Q: What does LDA give for trigonal indium gallium aluminum nitride (InGaAl2N4) in No. 156 (+1% uniaxial strain along [0001])?
A: The calculated energy band gap is 1.09 eV.

Q: What does PBEsol give for L10 MnAl?
A: The C12 is 49.61 GPa, the C13 is 117.6 GPa, the C33 is 163.4 GPa, the C44 is 135.3 GPa and the max. atomic spin moment ms is 2.230 μB.
When MnAl (τ, P4/mmm) is measured, the ordered moment is 1.94 μB (for Mn).

Task: estimate the PET-OMAD-S (machine-learned potential) result for vacancy-ordered double perovskite Cs2TeBr6.
Answer: V/N 35.8 Å³ per atom
As measured, it has a volume of 35.85 Å³/atom (diffraction).

Q: What does LDA give for tetragonal barium strontium titanium oxide (BaSrTi2O6) in No. 123 (remark: doubtful)?
A: The hole eff. mass (directional harmonic avg.) is 1.076 m0.

Task: estimate the PBE result for rhombohedral Eu2SeTe in No. 166.
Answer: Fermi velocity averaged over the Fermi surface 1.414 10⁵ m/s and max. atomic spin moment ms 6.606 μB

Task: estimate the MACE-MPA-0 (machine-learned potential) result for LiCrS2 in C2/m (+0.5% uniaxial strain along [001]).
Answer: V/N 16.1 Å³ per atom
As measured, unstrained LiCrS2 (P-3m1) has a volume of 15.57 Å³/atom (diffraction).

Q: What does rev-vdW-DF2 give for hexagonal CdSiS2 in No. 187?
A: The V/N is 22.4 Å³ per atom.

Task: estimate the r2SCAN result for monoclinic Pb10S9Se in No. 12 (+1.5% uniaxial strain along [001]).
Answer: unit-cell parameter a 30.27 Å, lattice parameter b 4.203 Å, c-axis length 8.602 Å, D_calc 7.479 g/cm³, average nearest-neighbor distance 2.975 Å and shortest S–X distance (X in the first shell) 2.963 Å

Q: What does PBE give for cubic RbBi2 intermetallic in No. 227 (-1% biaxial strain in the (001) plane)?
A: The V/N is 38.1 Å³ per atom.

Q: What does PBEsol give for SiSn in Pm-3m?
A: The V/N is 20.6 Å³ per atom.

Task: estimate the PBEsol result for palmierite-type Sr3V2O8.
Answer: unit-cell parameter a 5.575 Å, c-axis length 20.00 Å, D_calc 4.561 g/cm³ and average nearest-neighbor distance 1.878 Å
In experiments on it, a = 5.621, c = 20.1 Å (diffraction).

Task: estimate the PET-OMAD-S (machine-learned potential) result for orthorhombic potassium lutetium tin oxide (KLuSn2O6) in No. 38 (at 1.5 GPa).
Answer: V/N 13.3 Å³ per atom

Task: estimate the PET-OMat-S (machine-learned potential) result for rhombohedral GaAlAsSb in No. 160.
Answer: K0 55 GPa

Q: What does r2SCAN give for TaNb3 in Fm-3m?
A: The V/N is 18.0 Å³ per atom.

Task: estimate the HSE06@PBE result for tetragonal GeHf5N8 in No. 82 (-2.25% biaxial strain in the (001) plane).
Answer: calculated energy band gap 2.85 eV

Task: estimate the MACE-MPA-0 (machine-learned potential) result for tetragonal BaSrZrSnO6 in No. 129.
Answer: shear modulus (VRH average) 83.48 GPa, polycrystalline Young's modulus (Hill) 209.4 GPa, Γ-point frequency of the computational cell's topmost phonon branch 783.3 cm⁻¹, E − E(F-43m ordering) 23.60 meV per atom, Poisson's ratio (Voigt–Reuss–Hill average) 0.254 and aggregate compressional wave velocity VP 6.498 km/s

Task: estimate the PBE result for Ni2CuSn in Pm-3m.
Answer: D_calc 9.169 g/cm³, average nearest-neighbor distance 2.553 Å and unit-cell parameter a 6.010 Å

Task: estimate the PBE result for tetragonal La2PdSiO6 in No. 123.
Answer: V/N 12.3 Å³ per atom

Task: estimate the PBEsol result for hexagonal yttrium cadmium indium oxide (YCd2InO5) in No. 194 (remark: without LO-TO splitting).
Answer: ω_max(Γ) 556 cm⁻¹

Task: estimate the EAM (force field) result for tetragonal Co2PtPd intermetallic in No. 99 (-1.2% biaxial strain in the (110) plane).
Answer: V/N 12.9 Å³ per atom

Q: What does PBE give for trigonal zirconium chromium antimonide (ZrCrSb2) in No. 164 (remark: not the ground state)?
A: The density of states within about 0.2 eV of the Fermi energy is 0.621 states/eV per atom, the Fermi velocity averaged over the Fermi surface is 3.593 10⁵ m/s, the degree of spin polarisation around EF is 25.57 % and the max. atomic spin moment ms is 2.779 μB.

Task: estimate the PBE result for VIrSi in Pnma.
Answer: magnetic moment per atom 0.00 μB/atom

Task: estimate the MACE-MPA-0 (machine-learned potential) result for cubic Li3Bi in Fm-3m.
Answer: V/N 19.0 Å³ per atom

Task: estimate the r²SCAN+rVV10 result for rhombohedral ScGeSbTe4 in No. 160.
Answer: heat of formation -0.55 eV per atom